Calculated properties

formula, symmetry, system, method, remark, result, observed
Al2MoTi, No. 44, -, r2SCAN, -, "density of states within about 0.2 eV of the Fermi level 0.658 states/eV per atom; mean Fermi velocity 2.784 10⁵ m/s; Drude plasma energy (mean over directions) 3.322 eV; resistivity times mean free path, ρλ (mean over directions) 17.14 10⁻¹⁶ Ω m²", -
InAgCu3, No. 8, at 20 gigapascals, vdW-DF3-opt1, -, density of states within about 0.2 eV of the Fermi level 0.259 states/eV per atom, -
ZnNiAuSr, No. 160, -, PBEsol, -, density of states within about 0.2 eV of the Fermi level 0.578 states/eV per atom; mean Fermi velocity 4.745 10⁵ m/s; shear modulus (Hill average) 19.26 GPa; Young's modulus (Hill average) 52.50 GPa; elastic constant C11 140.5 GPa; elastic constant C12 93.30 GPa, -
IrLaGe, No. 109, -, SCAN+rVV10, -, density of states within about 0.2 eV of the Fermi level 0.400 states/eV per atom, -
Rh3NiGa2, P-3m1, +2.25% shear strain between [0001] and [11-20], PBEsol+SOC, -, "density of states within about 0.2 eV of the Fermi level 0.903 states/eV per atom; largest spin moment on one atom 0.588 μB; largest orbital moment on one atom, in size 0.079 μB", -
In3V2, No. 12, -, TASK, -, density of states within about 0.2 eV of the Fermi level 0.484 states/eV per atom, -
Ga3LaMg4, No. 123, -, r2SCAN, -, density of states within about 0.2 eV of the Fermi level 0.351 states/eV per atom, -
ZnPt2Rh, No. 123, -, rMS-RPBEl, -, density of states within about 0.2 eV of the Fermi level 0.751 states/eV per atom; mean Fermi velocity 4.523 10⁵ m/s, -
Pt6MoAl, No. 123, -, r2SCAN, -, density of states within about 0.2 eV of the Fermi level 0.744 states/eV per atom, -
Ti2WTa2C5, No. 156, -, rSCAN, -, density of states within about 0.2 eV of the Fermi level 0.485 states/eV per atom, -
Sn2La, No. 227, using the LaIn2 cell parameters, HSE06, -, density of states within about 0.2 eV of the Fermi level 0.773 states/eV per atom, -
Cu3Ir, No. 221, -, r2SCAN, doubtful, density of states within about 0.2 eV of the Fermi level 0.691 states/eV per atom, -
Hf4N3, No. 139, using the Nb4N3 cell parameters, OFR2, -, density of states within about 0.2 eV of the Fermi level 0.439 states/eV per atom, -
Fe3Co4Ge2, P-3m1, -, PBEsol+SOC, -, "density of states within about 0.2 eV of the Fermi level 0.680 states/eV per atom; largest spin moment on one atom 2.752 μB; largest orbital moment on one atom, in size 0.053 μB", -
SnGe6C, No. 156, -, PBEsol, -, density of states within about 0.2 eV of the Fermi level 0.245 states/eV per atom, -
Al5CuHf, No. 123, -, MS2, -, density of states within about 0.2 eV of the Fermi level 0.479 states/eV per atom, -
Ir2Zr2La, No. 139, at 2 gigapascals, HSE06, -, density of states within about 0.2 eV of the Fermi level 0.614 states/eV per atom, -
Cd2BaSb, No. 99, using the BaIn2Sb cell parameters, HISS, -, density of states within about 0.2 eV of the Fermi level 0.425 states/eV per atom; mean Fermi velocity 5.199 10⁵ m/s, -
HfTiSe4, P2/m, at 4 GPa, r2SCAN+D3(BJ)+SOC, -, density of states within about 0.2 eV of the Fermi level 0.173 states/eV per atom, -
LaBaN4, No. 5, -, r2SCAN+SOC, -, density of states within about 0.2 eV of the Fermi level 0.536 states/eV per atom, -
PtVGe, No. 11, -, rMS-RPBEl, -, density of states within about 0.2 eV of the Fermi level 0.497 states/eV per atom, -
RuNb2, No. 164, -, r2SCAN, -, density of states within about 0.2 eV of the Fermi level 0.425 states/eV per atom, -
tungsten (W), No. 229, uniaxial [111] strain of +0.5%, optB86b-vdW, -, "density of states within about 0.2 eV of the Fermi level 0.461 states/eV per atom; mean Fermi velocity 8.192 10⁵ m/s; Drude plasma energy (mean over directions) 7.711 eV; Drude plasma energy (in the basal plane) 7.706 eV; Drude plasma energy (along c) 7.722 eV; resistivity times mean free path, ρλ (mean over directions) 8.126 10⁻¹⁶ Ω m²", "W (Im-3m): product of resistivity and mean free path 10.1 10⁻¹⁶ Ω m² (film, by Fuchs' model, Fuchs-Sondheimer fit of resistivity against thickness); unstrained W (Im-3m): plasma energy 7 eV (infrared surface-wave interferometry), plasma energy 6.41 eV (Drude fit by eye to infrared optical constants), plasma energy 6.2 eV (295 K, Drude fit)"
Ir2FeTa, No. 119, -, rev-vdW-DF2, not the ground state, density of states within about 0.2 eV of the Fermi level 0.986 states/eV per atom; mean Fermi velocity 2.989 10⁵ m/s; spin polarisation near the Fermi level -16.35 %; largest spin moment on one atom 0.839 μB, -
Al3NiAu2Ti2Hf, No. 38, -, r2SCAN-L, -, density of states within about 0.2 eV of the Fermi level 0.501 states/eV per atom, -
Ga2PdY, No. 166, -, HSEsol, -, density of states within about 0.2 eV of the Fermi level 0.344 states/eV per atom; mean Fermi velocity 6.659 10⁵ m/s, -
WV4Ti, No. 216, -2% isotropic strain within the (001) plane, r2SCAN, -, "density of states within about 0.2 eV of the Fermi level 1.424 states/eV per atom; energy relative to the unstrained cell 8.700 meV/atom; mean in-plane stress, positive in tension -5.461 GPa", -
SrMgAgSi2, I-4m2, -, HSE06, -, density of states within about 0.2 eV of the Fermi level 0.179 states/eV per atom, -
L10 PdPt, -, -, TPSS, -, "density of states within about 0.2 eV of the Fermi level 1.864 states/eV per atom; mean Fermi velocity 3.260 10⁵ m/s; Drude plasma energy (mean over directions) 7.590 eV; Drude plasma energy (in the basal plane) 7.707 eV; Drude plasma energy (along c) 7.350 eV; resistivity times mean free path, ρλ (mean over directions) 4.257 10⁻¹⁶ Ω m²", -
Bi2Pt2Pd, No. 166, +1% isotropic strain within the (0001) plane, LDA, -, "density of states within about 0.2 eV of the Fermi level 0.430 states/eV per atom; energy relative to the unstrained cell 2.158 meV/atom; mean in-plane stress, positive in tension 1.665 GPa", -
AlWNbTi, No. 99, at 7.5 gigapascals, LDA, -, density of states within about 0.2 eV of the Fermi level 0.509 states/eV per atom; mean Fermi velocity 3.072 10⁵ m/s, -
TiCu2As2, No. 164, -, SG4, -, density of states within about 0.2 eV of the Fermi level 0.256 states/eV per atom, -